{"formula": "α-MoMnO4", "xc": "PBE+D3", "remark": "D3 may have made this false", "volume [Å³ per atom]": 14, "experiment": "volume 14.23 Å³/atom (diffraction)"}
{"formula": "B1 YbTe", "xc": "BLYP", "isotropic shear modulus [GPa]": 24.5, "isotropic Young's modulus [GPa]": 58.8, "isotropic Poisson's ratio": 0.201, "elastic constant C11 [GPa]": 78.3, "elastic constant C12 [GPa]": 10.1, "elastic constant C13 [GPa]": 10.1}
{"formula": "zincblende ZnSe", "sg": "F-43m", "xc": "RPBE", "bulk modulus [GPa]": 50, "experiment": "bulk modulus 60 GPa (cubic ZnS type, mean cation polyhedral modulus, equals crystal's by symmetry)"}
{"formula": "scheelite-type SrMoO4", "sg": "I41/a", "xc": "r2SCANh", "static dielectric constant": 9, "experiment": "static permittivity 9.49 (ceramic, microwave frequency)"}
{"formula": "AlB2-type LuB2", "sg": "P6/mmm", "xc": "B3LYP", "lattice constant a [Å]": 3.251, "lattice constant c [Å]": 3.745, "experiment": "a = 3.246, c = 3.704 Å (hexagonal)"}
{"formula": "B2 TlBr", "case": "lattice parameters and atomic positions from r2SCAN+rVV10", "xc": "DD-r2SCANH with spin-orbit coupling", "theoretical least direct gap [eV]": 2.83, "experiment": "smallest direct gap 3.02 eV (CsCl structure, 4.2 K, X6+ to X6-)"}
{"formula": "Heusler AlHfNi2", "sg": "Fm-3m", "xc": "AM05", "formation energy [eV per atom]": -0.6, "experiment": "formation enthalpy -232.8 kJ/mol, or -0.6032 eV/atom (high-temperature direct synthesis calorimetry)"}
{"formula": "cubic Y2O3", "xc": "MS2", "lattice constant a [Å]": 10.591, "experiment": "a = 10.596 Å (diffraction)"}
{"formula": "CdCl2-type CoCl2", "sg": "R-3m", "xc": "HSE06+D3", "remark": "D3 may have made this false", "electronic permittivity": 3.45}
{"formula": "CsCl-type AlRu", "xc": "vdW-DF2", "bulk modulus [GPa]": 176, "experiment": "bulk modulus 208 GPa (polycrystal, experimental column of Table 8)"}
{"formula": "hexagonal TiB2", "xc": "PET-OMATPES (a learned potential that was trained on r2SCAN), at its own relaxed structure and not DFT's", "formation energy [eV per atom]": -1.1, "experiment": "formation enthalpy -323.84 kJ/mol (AlB2 type, 298 K)"}
{"formula": "stannite ZnCu2GeSe4", "xc": "revTPSS", "lattice constant a [Å]": 5.584, "lattice constant c [Å]": 11.182, "experiment": "a = 5.61 Å (reported as stannite, Cu/Zn disorder likely, X-ray diffraction)"}
{"formula": "diamond cubic Si", "sg": "Fd-3m", "case": "on the r2SCAN structure", "xc": "CAM-B3LYP", "theoretical band gap [eV]": 3.8, "experiment": "band gap 1.12 eV (diamond cubic, 300 K, absorptance spectroscopy with Tauc analysis)"}
{"formula": "CsTa3O6(SeO3)2", "sg": "P-3m1", "xc": "vdW-DF3-opt2", "lattice constant a [Å]": 5.573, "lattice constant c [Å]": 10.429, "experiment": "a = 5.515, c = 10.571 Å (293 K, diffraction)"}
{"formula": "tetragonal CuN3 (copper nitride)", "sg": "I4_1/a", "xc": "PBE+D3", "theoretical least direct gap [eV]": 1.23, "experiment": "band gap 4.17 eV"}
{"formula": "A15 IrTi3", "xc": "SCAN", "formation energy [eV per atom]": -0.7}
{"formula": "rutile FeF2", "sg": "P42/mnm", "xc": "r2SCAN", "theoretical least direct gap [eV]": 1.22}
{"formula": "A-type La2O3", "xc": "r2SCANh", "formation energy [eV per atom]": -3.7, "experiment": "formation enthalpy -1793.7 kJ/mol (A-type, 298 K)"}
{"formula": "trigonal CaZn2N2 (calcium zinc nitride)", "sg": "P-3m1", "xc": "HSE06", "lattice constant a [Å]": 3.449, "lattice constant c [Å]": 5.981, "experiment": "a = 3.464, c = 6.01 Å (powder X-ray diffraction)"}
{"formula": "hexagonal intermetallic NbAu2", "sg": "P6/mmm", "xc": "AM05", "lattice constant a [Å]": 4.614, "lattice constant c [Å]": 2.724, "experiment": "a = 4.63, c = 2.73 Å (diffraction)"}
{"formula": "CeNiC2", "sg": "Amm2", "xc": "B3LYP", "volume [Å³ per atom]": 14}
{"formula": "orthorhombic Er2Ba3P4S16", "sg": "Pbcn", "xc": "PBE", "lattice constant b [Å]": 10.408, "lattice constant c [Å]": 12.736, "experiment": "a = 19.078, b = 10.241, c = 12.568 Å (293 K, diffraction, on the paper's own axes)"}
{"formula": "trigonal BiTeI", "sg": "P3m1", "xc": "HSE06+D3", "lattice constant a [Å]": 4.285, "lattice constant c [Å]": 6.710, "experiment": "a = 4.31, c = 6.83 Å (CdI2 type (C6))"}
{"formula": "InSb2Se4Br", "sg": "C2/m", "xc": "LAK", "volume [Å³ per atom]": 31, "experiment": "volume 27.35 Å³/atom (293 K, diffraction)"}